{"compound": "rock-salt vanadium monoxide", "space_group": "Fm-3m", "method": "PBEsol", "V/N [Å^3/atom]": 8.8, "expt.": "volume 8.74 Å³/atom (diffraction)"}
{"compound": "AgCuCl2", "space_group": "P3m1", "system": "under biaxial strain of +2.4% in the (0001) plane", "method": "PBE", "calculated band gap [eV]": 0.35}
{"compound": "MgZn2O3", "space_group": "P63mc", "system": "at 3 GPa", "method": "PW91", "direction-averaged hole mass mh (harmonic mean) [m_0]": 0.709}
{"compound": "In2GaAlS6", "space_group": "P-6m2", "system": "at 4 GPa", "method": "PBEsol", "V/N [Å^3/atom]": 19.8}
{"compound": "CoMg", "space_group": "P-6m2", "method": "SCAN", "magnetic moment per atom [Bohr magnetons per atom]": 0.88}
{"compound": "delta′-niobium nitride", "space_group": "P63/mmc", "method": "PBE", "DOS near EF (about ±0.2 eV) [states/eV per atom]": 0.199, "Fermi velocity averaged over the Fermi surface [10⁵ m/s]": 4.723}
{"compound": "MgZnO2", "space_group": "R3m", "system": "(0001) in-plane biaxial strain of +1.6%, no out-of-plane cell relaxation", "method": "PBE", "lowest optical phonon frequency at Γ (imaginary shown as negative) [cm^-1]": 123.4, "relative permittivity εr (electronic contribution, averaged over directions)": 3.896}
{"compound": "MgCr2O4", "space_group": "I41/amd", "system": "+3% biaxial strain in the (001) plane, other dimensions held", "method": "r2SCAN", "nearest-neighbor distance averaged over all atoms [angstrom]": 2.019, "minimum distance from Mg to its nearest neighbors [angstrom]": 2.018, "longest Mg–neighbour distance in the first coordination sphere [angstrom]": 2.018}